Computed values

Q: What does HSE06 hybrid DFT give for NiCoZr<sub>2</sub>Si<sub>2</sub> in C2/m, no. 12 (uniaxially strained by +1.5% along [100])?
A: The calculated E<sub>gap</sub> is 0.0 eV.

Task: estimate the TM result for Al<sub>3</sub>Ni<sub>2</sub>Ru<sub>4</sub>Ti<sub>3</sub> in P-3m1, no. 164.
Answer: calculated E<sub>gap</sub> 0.0 eV

Q: What does MS-B86bl give for Cr<sub>2</sub>HfN in Cmmm, no. 65?
A: The calculated E<sub>gap</sub> is 0.0 eV.

Q: What does HSE06 hybrid DFT give for SnOsTaLi in F-43m, no. 216?
A: The calculated E<sub>gap</sub> is 1.2 eV.

Task: estimate the DSH result for Ga<sub>2</sub>F<sub>3</sub> in C2/m, no. 12.
Answer: calculated E<sub>gap</sub> 3.6 eV

Task: estimate the MN12-SX result for C<sub>2</sub>H<sub>4</sub>N<sub>2</sub>Te<sub>2</sub> in P2<sub>1</sub>/c, no. 14.
Answer: calculated E<sub>gap</sub> 1.8 eV

Q: What does HSE06+D3 give for SiH<sub>3</sub>F (monofluorosilane) in P2<sub>1</sub>/c, no. 14 (strained +2.25% in shear between [001] and [010])?
A: The calculated E<sub>gap</sub> is 7.6 eV.

Q: What does DD-PBE0 give for O (oxygen) in Cmcm, no. 63 (relaxed from Cmcm)?
A: The calculated E<sub>gap</sub> is 1.9 eV.

Q: What does GGA-PBEsol give for HMnOBr in Pmc21 (on the lattice of HMnOCl)?
A: The calculated E<sub>gap</sub> is 1.7 eV.

Q: What does r2SCAN+rVV10 give for wurtzite-stannite CZGeS (uniaxial strain ∥ [010]: +1.6%, transverse dimensions constant)?
A: The calculated E<sub>gap</sub> is 0.8 eV.
When unstrained Cu2ZnGeS4 (wurtz-stannite, Pmn21) is measured, the band gap is 2.25 eV (direct).

Q: What does HSEsol give for ordered Cs₀.₅K₂.₅P in P3m1, no. 156 (on the lattice of RbK5P2)?
A: The calculated E<sub>gap</sub> is 0.8 eV.

Q: What does HSE06+D3 give for LaOBr in P4/nmm?
A: The calculated E<sub>gap</sub> is 5.3 eV.
As measured, it has an optical gap of 5.35 eV (powder, diffuse reflectance edge).

Q: What does r2SCAN meta-GGA give for Ag<sub>3</sub>Pt<sub>5</sub> in Amm2, no. 38?
A: The calculated E<sub>gap</sub> is 0.0 eV.

Q: What does HSE06 hybrid DFT give for Al<sub>4</sub>Ga<sub>2</sub>N<sub>3</sub>P<sub>3</sub> in Cm, no. 8 (-1% isotropic strain within the (100) plane)?
A: The calculated E<sub>gap</sub> is 1.0 eV.

Task: estimate the HSE06 hybrid DFT result for CdSnMg<sub>2</sub>Se<sub>4</sub> in C2/m, no. 12 (+1.5% isotropic strain within the (010) plane).
Answer: calculated E<sub>gap</sub> 0.8 eV

Q: What does GGA-PBEsol give for Hg<sub>4</sub>SSe<sub>2</sub>Te in Pmm2, no. 25?
A: The calculated E<sub>gap</sub> is 0.0 eV.

Q: What does LAK give for MgLa2O4 in Cmce?
A: The calculated E<sub>gap</sub> is 3.9 eV.

Task: estimate the SCAN0 result for COTe in R3m (+2% uniaxial strain along [11-20]).
Answer: calculated E<sub>gap</sub> 4.9 eV

Task: estimate the PBE0 result for Sn<sub>2</sub>In<sub>2</sub>AgLiSe<sub>8</sub> in Imm2, no. 44.
Answer: calculated E<sub>gap</sub> 1.6 eV

Task: estimate the HSE06 hybrid DFT result for Ca3Au2Hg2Sb4 in P-3m1.
Answer: calculated E<sub>gap</sub> 0.0 eV

Task: estimate the r2SCAN meta-GGA result for 4H-germanium (uniaxially strained by +2% along [0001]) (remark: doubtful: the gap is so narrow that the bands may be crossed or inverted).
Answer: calculated E<sub>gap</sub> 0.0 eV

Q: What does AM05 give for Sr<sub>2</sub>TeSe<sub>2</sub> in I4/mmm, no. 139 (at a pressure of 1 GPa)?
A: The calculated E<sub>gap</sub> is 0.7 eV.

Task: estimate the HSE06 hybrid DFT result for In4SiC4 in P63mc.
Answer: calculated E<sub>gap</sub> 0.5 eV

Task: estimate the rMS-RPBEl result for Pd<sub>2</sub>W<sub>3</sub> in I4/mmm, no. 139.
Answer: calculated E<sub>gap</sub> 0.0 eV

Q: What does GLLB-SC give for In2Al4As5Sb in P3m1 (at 8 GPa)?
A: The calculated E<sub>gap</sub> is 1.2 eV.

Task: estimate the HSE06 hybrid DFT result for La2Sc4As2S in Cm (-2.4% biaxial strain in the (001) plane, other dimensions held).
Answer: calculated E<sub>gap</sub> 0.0 eV

Q: What does HSE06 hybrid DFT give for Bi<sub>4</sub>CuPd<sub>3</sub>Sr<sub>2</sub> in P-4m2, no. 115 (uniaxially strained by -1.6% along [100])?
A: The calculated E<sub>gap</sub> is 0.0 eV.

Q: What does GGA-PBEsol give for BiMnCa<sub>2</sub>O<sub>6</sub> in C2/m, no. 12?
A: The calculated E<sub>gap</sub> is 0.0 eV.

Task: estimate the r2SCAN meta-GGA result for Lu<sub>3</sub>S<sub>4</sub> in C2/m, no. 12.
Answer: calculated E<sub>gap</sub> 0.0 eV

Task: estimate the GGA-PBEsol result for WCrPb<sub>2</sub>O<sub>6</sub> in Fm-3m, no. 225 (uniaxial strain ∥ [110]: +1.6%, transverse dimensions constant).
Answer: calculated E<sub>gap</sub> 0.0 eV

Q: What does r2SCAN+rVV10 give for Zr<sub>3</sub>HfSTe<sub>7</sub> in P3m1, no. 156 (at a pressure of 1.5 GPa)?
A: The calculated E<sub>gap</sub> is 0.0 eV.

Q: What does GGA-PBEsol give for AgCuLi<sub>6</sub>Fe<sub>2</sub> in Cm, no. 8?
A: The calculated E<sub>gap</sub> is 0.0 eV.